Computed values

hexagonal YPO4 (P6222) by evGW@r2SCAN → calculated band gap 8.16 eV [experiment: YPO4 (I41/amd): optical gap 8.55 eV (powder, 7 K, exciton peak in VUV luminescence excitation spectrum)]
2H-AgAlO2, (11-20) plane strained biaxially by -1.2% by HSE → lattice parameter along the a axis 2.867 angstrom, c lattice constant 12.07 angstrom, ρ_calc 6.391 g cm⁻³, average distance from each atom to its closest neighbor 1.942 angstrom, shortest Al–neighbor distance in the first coordination shell 1.897 angstrom, longest center-to-vertex distance in the Al coordination polyhedron 1.919 angstrom [experiment: unstrained AgAlO2 (2H, P63/mmc): a = 2.896, c = 12.219 Å (single crystal, X-ray diffraction)]
monoclinic Fe2S3N (Pm) by HSE → total magnetic moment per atom 0.17 Bohr magnetons per atom
hexagonal TaAl2 (P6422) by r²SCAN → ρ_calc 7.834 g cm⁻³, average distance from each atom to its closest neighbor 2.710 angstrom, lattice parameter along the a axis 4.991 angstrom, c lattice constant 6.924 angstrom, average distance from the Ta site to its 10 nearest neighbors 2.813 angstrom
tetragonal Zr2MnHg (P4/mmm), under 7.5 GPa pressure by AM05 → density of electronic states g(E) within roughly 0.2 eV on either side of the Fermi level 0.820 states/eV per atom, average band velocity magnitude at EF 3.282 10⁵ m/s
Ni7PtSn8 (P-3m1), -2.25% uniaxial strain along [1-100] by HISS → density of electronic states g(E) within roughly 0.4 eV on either side of the Fermi level 0.322 states/eV per atom, E(ε) − E(0) 3.189 meV atom⁻¹, uniaxial stress (+ tensile, − compressive) -2.513 GPa
tetragonal Mg5Y (P4/mmm) by BEEF-vdW → density of electronic states g(E) within roughly 0.2 eV on either side of the Fermi level 0.566 states/eV per atom, ΔE relative to Cmmm 9.93 meV atom⁻¹
tetragonal SrAu2P2 (I4/mmm), lattice fixed to that of SrNi2P2 by r²SCAN → average distance from each atom to its closest neighbor 2.503 angstrom, average distance from the Au site to its 4 nearest neighbors 2.567 angstrom
trigonal Ta2VWN4 (P3m1), (0001) plane strained biaxially by -2.4% by PET-OMat-S (machine-learned potential) → average volume per atom 9.8 Å³/atom
B2 NiGa (Pm-3m) by GGA-PBEsol → calculated band gap 0.00 eV
LaZrPt2Ge2 (P-3m1) by MACE-MPA-0 (machine-learned potential) → minimum optical phonon frequency ω_min at the Γ point (imaginary modes negative) -64.71 cm^-1
orthorhombic TaRhCoPt (Pmmm) by GGA-PBEsol → Debye temperature from elastic constants 429.4 K
tetragonal Nd2InNO3 (I4mm) by GGA-PBEsol → ΔEf -2.12 eV atom⁻¹
tetragonal Pt8Zr (I4/mmm) by GFN1-xTB (tight binding) → average volume per atom 18.0 Å³/atom
Mn4P3 (C2/m), at 9 GPa by HSE → total magnetic moment per atom 1.54 Bohr magnetons per atom
trigonal Ga2Al4N3P3 (P3m1) by GGA-PBEsol → C44 47.43 GPa, Poisson's ratio (Hill) 0.290, empirical-model Hv 8.457 GPa, longitudinal acoustic velocity (polycrystalline average) 7.350 km/s, transverse wave speed cT in a polycrystalline solid 3.995 km/s, Debye temperature from elastic constants 537.1 K